First-principles data

Crystal, observed, Theory, K0 [GPa]
zircon-type lutetium orthovanadate, "bulk modulus 147 GPa (powder, high-pressure X-ray diffraction in methanol-ethanol)", DFT (r2SCAN), 151